DFT results

orthorhombic SrLa₃Mg₄ [Cmmm, #65] by PBEsol => atomic volume 31.0 Å³ per atom
hexagonal YNi₂In [P6₃/mmc, #194] by BEEF-vdW => atomic volume 18.2 Å³ per atom
orthorhombic VAu₂ [Cmcm, #63], +1.2% biaxial strain in the (010) plane by MACE-MPA-0 (machine-learned potential) => atomic volume 17.0 Å³ per atom; vs lab value: unstrained VAu2 (Cmcm): volume = 15.93 Å³/atom (diffraction)
orthorhombic MgV₂S₄ [Imm2, #44], at 4 GPa by r²SCAN => atomic volume 16.1 Å³ per atom
YNiCuZn [R3m], -2% uniaxial strain along [11-20] by PBEsol => atomic volume 16.3 Å³ per atom
trigonal CaZnTeSO₈ [P3m1, #156] by r²SCAN => atomic volume 14.0 Å³ per atom
Sc4NO3 [Pm-3m] by PBEsol => atomic volume 10.8 Å³ per atom
Sr4RhAg3 [R-3m] by HISS => atomic volume 29.0 Å³ per atom